{"formula": "wurtzite-kesterite Ag2ZnSiS4", "case": "+3% strain applied along the [010] axis", "measured": "unstrained Ag2ZnSiS4 (Pc): optical gap 3.28 eV (at an unstated temperature, by diffuse reflectance spectroscopy)", "xc": "SCAN+rVV10", "calculated band-gap energy [eV]": 2.09}
{"formula": "NbSn", "sg": "Pm-3m", "xc": "rVV10", "average volume per atom [Å³/atom]": 20.5}